Calculated properties

r2SCAN predicts that AgSe3 [Im-3m, #229] (remark: doubtful) has an average DOS within approximately ±0.4 eV of the Fermi level of 0.459 states/eV per atom.

BLYP predicts that neutral V_Hg in Mg6HgSn [P4/mmm, #123] (periodic cell with 32 atoms) has an average DOS within approximately ±0.4 eV of the Fermi level of 0.384 states/eV per atom.

PBE+D3(BJ) predicts that Br substituting for S in a sheet of SnS2 (1 in 24) has a calculated largest gap near EF of 1.502 eV and a calculated energy gap between occupied and unoccupied states of 0.000 eV.

MACE-MPA-0 (machine-learned potential) predicts that Ga2AlAs3 [Imm2] has an average volume per atom of 23.5 A^3/atom.

PBEsol predicts that ZrTaW2Si8 [C222, #21] has an average volume per atom of 14.3 A^3/atom.

HSE06@PBE gives As substituting for P (site 2 of 3) in In2Al2P3Sb [Pm] (1 in 12) a calculated largest gap near EF of 1.374 eV and a calculated energy gap between occupied and unoccupied states of 1.374 eV.

When GaSb (P63mc) is measured, the band gap is 0.84 eV (nanostructure, monochromated valence EELS onset). revPBE gives the wurtzite gallium(III) antimonide(11-20) surface (4.4 Å thick) a calculated minimum direct energy gap of 1.370 eV.

PBE predicts that a neutral Ge vacancy in GeSiO4 [I-4] (30-atom cell, from the pure elements) has a formation energy E_f of 8.89 eV.